DFT results

When Ni₃Ru₃Sc₂C₂ (P4̄m2) (ε_biax = -1% in the (001) plane) is calculated with DFT (r2SCAN), the atomic volume is 12 Å3/atom. When Ru₉Nb₂Ta (Cmmm) is calculated with optB88-vdW, the D(E) averaged from about 0.4 eV below to about 0.4 eV above E_F is 1.126 states/eV per atom. We ran HSE06@PBE on GaAlAs2 (Cm) (+0.8% biaxial strain in the (100) plane) and found that its calculated E_g is 1.6 eV. When MnMoB₈ (P2/m) is calculated with PET-OMat-S (machine-learned potential), the bulk modulus is 234 GPa. When TiBaSi₃O₉ (P6̄c2) (ε_biax = -1% in the (101̄0) plane) is calculated with DFT (r2SCAN), the c lattice constant is 9.710 Å, the ρ is 3.695 g cm⁻³, the average nearest-neighbor distance is 1.717 Å, the shortest center-to-vertex distance in the Ba coordination polyhedron is 2.740 Å, the longest Ba–X distance (X = first-shell neighbor) is 2.765 Å and the strain perpendicular to the (101̄0) plane is 0.781 %. Measurements on unstrained TiBaSi3O9 (benitoite, P-6c2) find a = 6.61, c = 9.72 Å and a density of 3.64 g/cm³ (from specific gravity). When rocksalt ScN is calculated with PET-MAD-S 1.6 (machine-learned potential), the atomic volume is 11 Å3/atom. Experimentally, it has a volume of 11.39 Å³/atom (diffraction). When IrCoGeSi (Pmn2₁) is calculated with DFT (r2SCAN), the D(E) averaged from about 0.2 eV below to about 0.2 eV above E_F is 0.533 states/eV per atom. We ran vdW-DF-cx on AuMnSb (F4̄3m) (fixed MnPtSb cell) and found that its D(E) averaged from about 0.2 eV below to about 0.2 eV above E_F is 0.483 states/eV per atom, its average Fermi velocity is 4.567 10⁵ m/s, its spin polarization around the Fermi energy is -43.92 % and its maximum local spin moment is 4.121 μ_B. Experimentally, unstrained AuMnSb (F-43m) has an ordered moment of 4.2 μB (for Mn).